## Al1 N4 Sc3 in P2/m, neutral Sc-on-Al antisite defect (Sc_Al), simulation box of 32 atoms
HISS results
calculated widest gap near the Fermi level: 1.761 eV
calculated gap between filled and empty levels: 1.761 eV

## Cd2 Mg2 Se1 Te3 in R3m
SCAN0 results
calculated widest gap near the Fermi level: 2.405 eV
calculated gap between filled and empty levels: 2.405 eV

## TlZnCl3 in Cc, I substituting for Cl (site 2 of 3), 1 in 18
RS-DDH results
calculated widest gap near the Fermi level: 6.181 eV
calculated gap between filled and empty levels: 6.181 eV

## wurtzite BeO, Ge at the Be position (Ge_Be), site fraction 1/36
hybrid DFT (HSE06) results
calculated widest gap near the Fermi level: 4.797 eV
calculated gap between filled and empty levels: 4.797 eV
observed: undoped BeO (P63mc): band gap 10.5 eV (300 K, average over anisotropy)

## Hg2 P4 Si1 Sn1 in I4̄, Te at the P position (Te_P), site fraction 1/16
HLE16 results
calculated widest gap near the Fermi level: 0.554 eV
calculated gap between filled and empty levels: 0.000 eV

## KScTl2I6 in R3, Te substituting for I (site 1 of 2), 1 in 18
HISS results
calculated widest gap near the Fermi level: 1.851 eV
calculated gap between filled and empty levels: 1.375 eV
net spin moment of the cell: 1 μB
largest spin moment on one atom: 0.468 μB

## Ag1 As2 In3 S2 in P4̄m2, neutral In-site vacancy (V_In) (next to 4 As), simulation box of 32 atoms
hybrid DFT (HSE06) results
calculated widest gap near the Fermi level: 0.653 eV
calculated gap between filled and empty levels: 0.000 eV

## TlC4O2F2 in P-1, P substituting for O (site 2 of 2), 12.5% P
DFT (PBEsol) results
calculated widest gap near the Fermi level: 1.054 eV
calculated gap between filled and empty levels: 0.167 eV

## S1 Se1 Zr1 in Pmn2₁, neutral S-site vacancy (V_S) (site 2 of 2), simulation box of 24 atoms
DFT (r2SCAN) results
remark: doubtful: the moment doesn't fit the electron count, so bands are partly filled on this k-mesh
calculated widest gap near the Fermi level: 0.286 eV
calculated gap between filled and empty levels: 0.000 eV
observed: S1 Se1 Zr1 (P-3m1): band gap 1.46 eV (single crystal, n-type, approximate)

## S3 Se1 Zn4 in Cm
DD-r2SCANH results
calculated widest gap near the Fermi level: 3.250 eV
calculated gap between filled and empty levels: 3.250 eV

## SnGe6Si in Cm
B1WC results
remark: doubtful
calculated widest gap near the Fermi level: 0.211 eV
calculated gap between filled and empty levels: 0.211 eV

## chalcopyrite CdSnAs₂, Zr at the Sn position (Zr_Sn), 12.5% Zr-doped
hybrid DFT (HSE06) results
calculated widest gap near the Fermi level: 0.753 eV
calculated gap between filled and empty levels: 0.753 eV
observed: undoped CdSnAs2 (chalcopyrite, I-42d): band gap 0.23 eV (infrared absorption)